Computed values

RPA, on RPBE's structures run on Ti₃Ni₄Si₄ (space group No. 71), (001) facet finished: CO adsorption energy (RPA) = -1.95 eV
r2SCAN+U+rVV10 run on RbGdW₂O₈ (space group No. 15) finished: average volume per atom = 13 Å³ per atom; vs measured: volume = 13.53 Å³/atom (293 K, diffraction)
r2SCAN meta-GGA run on AlSb, (110) facet finished: IP = 5.1 eV; vs measured: ionisation energy = 5.15 eV (single crystal, (110) face, photoelectric threshold)
r2SCAN+rVV10 run on Pb₄SnTeS₄ (space group No. 160), (101̄10) facet, against: TiO2 finished: semi-local DFT ionization potential (IP) = 3.96 eV, electron affinity at the semilocal level = 3.68 eV
r2SCAN meta-GGA run on cubic Zr₂C (space group No. 227) finished: bulk modulus B = 133 GPa
HSE06 hybrid DFT run on Pb₂As₂Te₅ (space group No. 164) finished: theoretical lowest direct bandgap = 0.74 eV, bandgap calculated with spin–orbit coupling (SOC) = 0.26 eV
r2SCAN+rVV10 run on Ba4GeP4 (space group P-43n), (211) surface finished: surface energy per unit area = 0.8 J m-2
r2SCAN meta-GGA run on BaPd₂Au₃ (space group No. 191) finished: E_ads(H) from r2SCAN = -0.58 eV
r2SCAN meta-GGA run on Ba3Y4O9 (space group R32) finished: bulk modulus B = 109 GPa
HSE06 hybrid DFT run on ScZn₁₅Ge₁₆P₃₂ (space group No. 82) finished: theoretical electronic band gap = 0.3 eV
r2SCAN+rVV10 run on CuCrAs₂S₆ (space group No. 163) finished: formation energy from the elements = -0.3 eV per atom
r2SCANh run on Ca₈Mg₈(NO₄)(AsO₄)₇F₈ (space group No. 5) finished: total magnetic moment per atom = 0.0 μ_B/atom